Computed values

ThSb, (110) film, about 11 Å thick by PBEsol+SOC → density of electronic states g(E) within roughly 0.2 eV on either side of the Fermi level 0.939 states/eV per atom
In4AlP2Sb3 (space group C2) by DFT (r2SCAN) → CBM effective mass 0.05 m_0
HfSn3S4Se4 (space group P1), Te substituting for S (site 1 of 3), 1 in 12 by r2SCAN+D3(BJ) → ΔE_sub 1.1 eV
Ba2IrPtGe (space group P4/nmm) by DFT (PBEsol) → elastic tensor component C33 66.23 GPa, elastic tensor component C44 8.66 GPa, ν_H 0.334
half-Heusler TiPtGe (space group F-43m), Au substituting for Ti, 1 in 8 by rSCAN (remark: doubtful: it includes the strain energy of another functional's geometry) → ΔE_sub 4.4 eV
Ta5WAl2C4 (space group P-3m1), neutral V_W, 48-atom host supercell by r2SCAN+SOC → density of electronic states g(E) within roughly 0.4 eV on either side of the Fermi level 0.248 states/eV per atom
AgCuSb (space group P4/nmm), Pb_Sb, 1 in every 8 substituted by mBEEF (remark: doubtful: it includes the strain energy of another functional's geometry) → ΔE_sub 0.3 eV
La2NiTiO6 (space group R-3) by DFT (r2SCAN) (remark: not the ground state) → hole effective mass (harmonic mean over directions) 0.895 m_0, maximum local spin moment 1.661 Bohr magnetons; vs measured: La2NiTiO6 (P21/c): ordered moment = 2.05 μB (for Ni, 1.5 K, neutron powder diffraction)
SrPdSb (space group P63/mmc) by DFT (PBEsol) → elastic tensor component C33 64.07 GPa, elastic tensor component C44 24.82 GPa, ν_H 0.318, longitudinal sound velocity v_l (polycrystalline) 3.791 km/s, aggregate shear-wave velocity V_S 1.960 km/s, Θ_D (elastic) 219.0 K
BaIrS2 (space group Cmcm) by mBEEF (remark: doubtful: it includes the strain energy of another functional's geometry) → E_form -1.2 eV/atom
CdZn2Te3 (space group Imm2) by DFT (r2SCAN) → CBM effective mass 0.10 m_0
Mg6In2Ga (space group Immm) by DFT (LDA) → calculated band gap 0.0 eV
CrIr4, slab model of the (110) surface, ~8 Å thick ({210} of the parent cubic lattice) by DFT (r2SCAN) → density of electronic states g(E) within roughly 0.2 eV on either side of the Fermi level 1.140 states/eV per atom, spin polarisation near the Fermi level 21.83 %, maximum local spin moment 2.658 Bohr magnetons
Ir3InB (space group Pm-3m) by optB88-vdW → density of electronic states g(E) within roughly 0.4 eV on either side of the Fermi level 0.410 states/eV per atom
Ga6Sn(100) slab (space group P4/nbm), 8.6 Å thin film by DFT (r2SCAN) → work function Φ 4.1 eV
NaGeP (space group P63mc), (11-20) surface, 7.2 Å film by DFT (PBEsol) → conduction band minimum below the vacuum level 3.1 eV
orthorhombic EuF3 by DFT (PBEsol) → calculated band gap 0.0 eV
Cs2Mg2KTlTe4 (space group Cm) by DFT (r2SCAN) → D_calc 4.223 g/cc, average nearest-neighbor distance 3.111 Å, length of lattice vector a 19.95 Å, b-axis lattice constant 4.781 Å, lattice parameter c 9.905 Å, β angle of the conventional unit cell 117.2 °
CdIn2O4 (space group I41/amd), Mg_Cd, 1 in every 4 substituted by HISS → calculated largest E_g near the Fermi energy 3.811 eV, calculated gap between the highest occupied and lowest unoccupied levels 3.811 eV
NbSn2S6 (space group R-3), neutral Li_i, 36-site supercell, all Δμ = 0 relative to the elemental phases by rVV10 → defect formation energy -2.6 eV
Pt (space group Fm-3m) by BEEF-vdW → density of electronic states g(E) within roughly 0.2 eV on either side of the Fermi level 1.970 states/eV per atom, ⟨v_F⟩ 3.831 10⁵ m/s
Y2Pd2Ga(101) slab (space group P4/mbm), 11.5 Å thin film by hybrid DFT (HSE06) (remark: doubtful: it includes the strain energy of another functional's geometry) → surface energy 1.2 J/m2
Cs2AuMnBr6 (space group I4/mmm) by HISS → magnetic moment 0.4 μB per atom
Pb5STe4 (space group C2/m), (010) surface, 4.5 Å film by DFT (PBEsol) → surface energy 0.3 J/m2
RaAg2SnS4 (space group I222), (010) surface, 14.5 Å film by DFT (PBEsol) → surface energy 0.3 J/m2
LaCo2SiP(100) slab (space group I4mm), 7.9 Å thin film by DFT (r2SCAN) (remark: doubtful) → work function Φ 3.9 eV
Nb3Ag2(110) slab (space group I4/mmm), 4.7 Å thin film by DFT (PBEsol) → density of electronic states g(E) within roughly 0.2 eV on either side of the Fermi level 0.959 states/eV per atom
TiMn2Sb(110) slab (space group Fm-3m), 8.5 Å thin film by BEEF-vdW (remark: doubtful) → magnetic moment 0.5 μB per atom
Hg2Zn8S2Te7Se (space group C2) by DFT (r2SCAN) → volume 27 Å3/atom
Y10Ga3Bi3 (space group P-62m), Lu_Y (next to 3 Bi, 2 Ga and 10 Y), 1 in every 20 substituted by DFT (r2SCAN) → length of lattice vector a 8.823 Å, lattice parameter c 6.579 Å, average distance from the dopant site to its 15 nearest neighbors 3.642 Å, change in cell volume per atom -0.418 %
InGaAlAs3 (space group P3m1), neutral V_As (next to 3 Al and 1 In), 24-atom host supercell by r2SCAN+D3(BJ) (remark: doubtful: the moment doesn't fit the electron count, so bands are partly filled on this k-mesh) → total spin magnetic moment of the cell 0.778 Bohr magnetons, maximum local spin moment 0.049 Bohr magnetons
ScRuPtSn (space group I-4m2), (100) surface, 8.6 Å film by DFT (r2SCAN) → surface energy 1.7 J/m2